SnGeS4 (space group P-3m1), [11-20], [0001] shear strain component = +2.25%; rev-vdW-DF2 (remark: doubtful); electron band mass 0.38 m_0
Ag2Cu3Se4 (space group P-43m); DFT-PBEsol; heat of formation 0.03 eV atom⁻¹
Ge2SbGaTe5 (space group P3m1), ordering with P3m1 symmetry, 30% of pairs unlike; MACE-MPA-0 (machine-learned potential) (remark: doubtful: it includes the strain energy of another functional's geometry); energy difference ΔE with respect to the P3m1 arrangement having 20% dissimilar-atom pairs 3.971 meV/atom
Sc2InN3 (space group P-3m1); DFT (LDA); lattice parameter along the a axis 3.191 Å; lattice parameter c 7.695 Å; density 6.037 g/cc; mean NN distance 2.227 Å; min. N–1NN distance 2.208 Å; maximum first-shell bond length around nitrogen 2.288 Å
HfFe6Si6 (space group P6/mmm); DFT-PBE (remark: not the ground state); lattice parameter along the a axis 4.894 Å; lattice parameter c 7.767 Å; density 7.032 g/cc; mean NN distance 2.421 Å
La2TaNbO8 (space group P2); DFT-r2SCAN; density 6.823 g/cc; mean NN distance 2.001 Å; lattice parameter along the a axis 5.310 Å; b-axis lattice constant 5.711 Å; lattice parameter c 5.488 Å; conventional unit-cell parameter β 96.28 deg
HfSnS4 (space group P-3m1), -1.6% uniaxial strain along [11-20]; rev-vdW-DF2; harmonic mean of the directional hole effective masses 0.835 m_0; E_strain 2.456 meV/atom; applied uniaxial stress (σ > 0 for tension) -2.106 GPa
GeBi2Ga2Se7 (space group P-3m1); rVV10; density 6.323 g/cc; mean NN distance 2.788 Å; lattice parameter along the a axis 4.018 Å; lattice parameter c 22.22 Å; average first-shell bond length around the Se site 2.868 Å
rock salt BaTe (space group Fm-3m), uniaxially strained by +2.4% along [001]; PBEsol0; calculated Eg 2.76 eV
Hg2Zn4Se3Te3 (space group P3m1); DFT-PBEsol; V/N 27.2 Å^3/atom
BaPbHf2O6 (space group P4/mmm), -1.5% biaxial strain in the (001) plane; DFT-PBEsol; lattice parameter along the a axis 4.070 Å; lattice parameter c 8.326 Å; density 9.603 g/cc; mean NN distance 2.213 Å; min. Hf–1NN distance 2.035 Å; maximum first-shell bond length around hafnium 2.104 Å
Mo2Se3Te (space group P3m1), -2.25% biaxial strain in the (0001) plane, other dimensions held; HSE06@PBE; calculated smallest direct gap 1.629 eV; vs measured: Mo2Se3Te (alloy, P63/mmc): optical gap = 1.42 eV (1 layer, photoluminescence peak)
Ag2InSn (space group P-6m2), -0.75% uniaxial strain along [0001]; DFT-PBE; density of states within about 0.2 eV of the Fermi energy 0.400 states/eV per atom; E_strain 0.290 meV/atom; applied uniaxial stress (σ > 0 for tension) -0.445 GPa
MgSn5O6 (space group P4mm), +1.5% biaxial strain in the (001) plane; CHGNet 0.3.0+D3(BJ) (machine-learned potential); E_strain 2.193 meV/atom; average of the two in-plane principal stresses (tension taken as positive) 1.139 GPa
MgZn (space group R-3m); PET-OMAD-S (machine-learned potential); heat of formation 0.01 eV atom⁻¹; vs measured: MgZn (phase not stated): formation enthalpy = -4 kcal/mol (298 K)
NiPt3Si4 (space group Pm), biaxial ε∥ = +3%, (100) plane; DFT-PBE; maximum first-shell bond length around nickel 3.014 Å; strain component in the direction normal to (100) -2.436 %
RuCoSi4 (space group R-3m), at 8 GPa; DFT-PBEsol; V/N 13.1 Å^3/atom
ZrSeTe, sheet, on the lattice of MoSeTe; DFT-r2SCAN (remark: doubtful); work function Φ 5.10 eV
B2 MgAu (space group Pm-3m); DFT-PBE; density of states within about 0.2 eV of the Fermi energy 0.289 states/eV per atom; mean magnitude of the group velocity on the Fermi surface 13.37 10⁵ m/s
NaSn2 (space group I4/mmm); SevenNet-0 (machine-learned potential); V/N 27.9 Å^3/atom; vs measured: NaSn2 (C2/m): volume = 28.91 Å³/atom (150 K, diffraction)
MnTe (space group P63/mmc); DFT (LDA) (remark: not the ground state); magnetic moment 1.70 Bohr magnetons per atom
Nb3W3Co6Pt (space group Cm); DFT-PBEsol; heat of formation -0.19 eV atom⁻¹
cubic Ca2Sn (space group Fm-3m); DFT (LDA); Poisson's ratio νH in the Hill approximation 0.236; longitudinal sound velocity vl (polycrystalline) 4.476 km/s; transverse sound velocity vt of the polycrystalline aggregate 2.632 km/s; Debye temperature ΘD from the average sound velocity 268.7 K
Au8SbAs3 (space group Amm2); DFT-PBE; density 13.21 g/cc; mean NN distance 2.700 Å; lattice parameter along the a axis 4.231 Å; b-axis lattice constant 8.318 Å; lattice parameter c 13.73 Å; average first-shell bond length around the Au site 2.983 Å